Simulation summary

1. tetragonal Sr-Au-Be compound SrAu2Be2 [I4/mmm]: r²SCAN formation energy per atom -0.36 eV per atom
2. tetragonal Y2CeO4Cl2 [I4/mmm]: r²SCAN formation energy per atom -3.52 eV per atom
3. orthorhombic molybdenum gallium germanide MoGaGe [Fdd2]: r²SCAN formation energy per atom -0.13 eV per atom
4. trigonal Ca-Tl-In compound Ca2TlIn3 [P3m1]: r²SCAN formation energy per atom -0.54 eV per atom
5. trigonal Ti2PoO6 [P-31m]: r²SCAN formation energy per atom -2.58 eV per atom
6. trigonal Sc3BCF [P-3m1]: r²SCAN formation energy per atom -1.47 eV per atom
7. tetragonal calcium magnesium lead germanide CaMg4Pb2Ge [P4/mmm]: GGA-PBEsol formation energy per atom -0.23 eV per atom
8. hexagonal rubidium gold telluride RbAuTe [P63/mmc]: r2SCAN+rVV10 formation energy per atom -0.74 eV per atom
9. orthorhombic Rb2P2S6 [Immm]: r2SCAN+rVV10 formation energy per atom -0.82 eV per atom
10. tetragonal Rh-Zn-Al compound Rh3Zn2Al2 [I4/mmm]: r²SCAN formation energy per atom -0.85 eV per atom
11. δ-zinc chloride: r2SCAN+D4 formation energy per atom -1.42 eV per atom; vs experiment: formation enthalpy -415.1 kJ/mol, or -1.434 eV per atom (at 298 K)
12. tetragonal barium ruthenium hydride Ba2RuH5 [I4mm]: r²SCAN formation energy per atom -0.55 eV per atom
13. NiAs-type VP [P63/mmc]: r2SCAN+rVV10 formation energy per atom -0.93 eV per atom; vs experiment: formation enthalpy -255.2 kJ/mol (298 K)
14. tetragonal Th-Ir-Au compound ThIrAu [P4/nmm]: r²SCAN formation energy per atom -0.86 eV per atom
15. spinel cadmium indate [Fd-3m]: r²SCAN formation energy per atom -1.70 eV per atom
16. SrGa2I4 [Cmmm]: r2SCAN+rVV10 formation energy per atom -0.98 eV per atom